Computed values

Compound & Space group & System & Functional & Remark & Result & lab value \\
\hline
La5GaSe4 & I4/m & (100) surface, 19.2 Å film & vdW-DF & doubtful: it includes the strain energy of another functional's geometry & specific surface energy 0.9 J m-2 & - \\
YNiZnSi2 & I-4m2 & - & r2SCAN-L & doubtful: it includes the strain energy of another functional's geometry & enthalpy of formation -0.6 eV/atom & - \\
MoAl & Fd-3m & (001) surface, 4.6 Å film & PET-MAD-S 1.6 (machine-learned potential) & - & specific surface energy 2.6 J m-2 & - \\
Cd$_3$PbSe$_2$S$_2$ & No. 8 & - & WC & - & calculated band-gap energy 1.2 eV & - \\
Na3YCl6 & R-3 & - & DFT (PBEsol) & doubtful & c-axis lattice parameter 18.49 Å & a = 6.973, c = 18.684 Å (diffraction structure refinement) \\
Al$_2$Mo$_5$Ti & No. 115 & - & DFT (PBEsol) & - & second-order elastic constant C$_{33}$ 399.1 GPa; second-order elastic constant C$_{44}$ 97.42 GPa; ν$_{VRH}$ 0.275 & - \\
ZnCo$_2$ScGe$_2$ & No. 164 & (11$\bar{2}$0) surface, film 7.9 angstroms in thickness & r2SCAN-L & - & electron work function 4.4 eV & - \\
TiS & P-6m2 & Mo substituting for Ti, 1 in 18 & HSE06 hybrid DFT & doubtful: it includes the strain energy of another functional's geometry & substitution energy 2.6 eV & - \\
Hf$_2$CSi & No. 194 & (11$\bar{2}$0) surface, film 4.9 angstroms in thickness & HISS & - & average DOS within approximately ±0.2 eV of the Fermi level 0.526 states/eV per atom & - \\
GaRh$_2$LaGe & No. 107 & - & HSEsol & - & average DOS within approximately ±0.4 eV of the Fermi level 0.376 states/eV per atom & - \\
Ga$_3$FeSc$_4$ & No. 123 & (110) surface, film 4.5 angstroms in thickness & DFT (PBEsol) & - & electron work function 3.4 eV & - \\
AgNi$_4$Nb & No. 216 & - & HSE06 hybrid DFT & - & average DOS within approximately ±0.4 eV of the Fermi level 0.476 states/eV per atom & - \\
Al$_3$Ga$_3$PAs$_5$ & No. 1 & Si$_{As}$ defect (site 2 of 5), 1 in every 10 substituted & MS1 & - & calculated maximum gap around the Fermi energy 1.260 eV; calculated energy gap between occupied and unoccupied states 0.000 eV & - \\
CaIrAl4Si2 & P4/mmm & neutral Ir-on-Al antisite, 32-atom cell & optB88-vdW & - & average DOS within approximately ±0.4 eV of the Fermi level 0.270 states/eV per atom & - \\
Hf5Nb3CN7 & Pm & neutral C interstitial, 32-atom cell & r2SCAN meta-GGA & - & average DOS within approximately ±0.4 eV of the Fermi level 0.313 states/eV per atom & - \\
Ga3NPAs & Imm2 & (100) surface, 5.5 Å film & HSE06 hybrid DFT & - & mean nearest-neighbour (NN) spacing 2.164 Å; slab thickness between the outermost nuclei 4.527 Å; closest atom–atom distance 1.941 Å & - \\
ZnPt$_2$ScLa & No. 119 & (100) surface, film 8.1 angstroms in thickness & DFT (PBEsol) & - & electron work function 3.5 eV & - \\
CaTiGeO5 & C2/c & V substituting for Ti, 1 in 4 & r2SCAN meta-GGA & - & net spin magnetic moment per cell 1 μB; maximum atom-resolved spin moment 0.842 μB & - \\
Zr$_2$HfC$_3$ & No. 139 & - & r2SCAN meta-GGA & - & volume 13 Å³ per atom & - \\
TlNa$_2$PO$_4$ & No. 121 & (100) surface, film 8.4 angstroms in thickness & r2SCAN+D3(BJ) & - & calculated direct gap E$_g$,dir 2.570 eV & - \\
Pt$_9$NbZr$_2$ & No. 123 & neutral C$_{i}$ defect, 24-site supercell & DFT (PBEsol) & doubtful: the average over energy may be far from the value at the Fermi level itself, and can even change the other way & average DOS within approximately ±0.4 eV of the Fermi level 0.461 states/eV per atom & - \\
Al$_3$PtFe$_2$ & No. 123 & (110) surface, film 8.2 angstroms in thickness & DFT-LDA & - & net magnetic moment μ 0.4 μB per atom & - \\
GaZnAgTe$_3$ & No. 8 & (010) surface, film 6.5 angstroms in thickness & r2SCAN meta-GGA & - & calculated direct gap E$_g$,dir 1.419 eV & - \\
Co$_3$Ru$_3$MoW & No. 187 & Fe$_{Ru}$ defect, 1 in every 9 substituted & r2SCAN+rVV10 & - & substitution energy 0.6 eV & - \\
C$_3$NH$_5$Br & No. 2 & - & HISS & - & m$_e$* 2.32 m₀ & - \\
B2 MnNi & No. 221 & Pb$_{Mn}$ defect, 1 in every 16 substituted & DFT (PBEsol) & - & substitution energy 0.8 eV & - \\
KAgLa2Cd2F12 & P-6 & - & PET-MAD-S 1.6 (machine-learned potential) & - & second-order elastic constant C$_{44}$ 24.54 GPa; maximum zone-centre phonon frequency ω$_{max}$ of the modelled cell 422.0 cm⁻¹; mixing enthalpy with respect to P$\bar{6}$ KLaCdF$_6$ and P$\bar{6}$ AgLaCdF$_6$ 1.145 meV atom⁻¹; ν$_{VRH}$ 0.369; polycrystalline P-wave velocity 4.507 km s⁻¹; polycrystalline shear wave velocity 2.055 km s⁻¹ & - \\
Mn2Ge & - & (10-10) film, about 14 Å thick & HSEsol & - & average DOS within approximately ±0.2 eV of the Fermi level 0.304 states/eV per atom; near-E$_F$ spin polarization -13.31 %; maximum atom-resolved spin moment 4.106 μB & - \\
LiRbCl$_2$ & No. 129 & - & r2SCAN+rVV10 & - & volume 25 Å³ per atom & - \\
Ga$_3$In & - & (100) slab, ~8 Å thick ({110} of the parent tetragonal lattice) & r2SCAN meta-GGA & - & average DOS within approximately ±0.2 eV of the Fermi level 0.358 states/eV per atom & - \\
InLa$_2$ & No. 62 & (001) surface, film 4.9 angstroms in thickness & DFT (PBEsol) & - & electron work function 3.2 eV & - \\
Sn$_2$Ge$_3$ & No. 5 & Si$_{Sn}$ defect (next to 2 Ge and 2 Sn), 1 in every 12 substituted & r2SCAN+rVV10 & - & average DOS within approximately ±0.4 eV of the Fermi level 0.034 states/eV per atom & - \\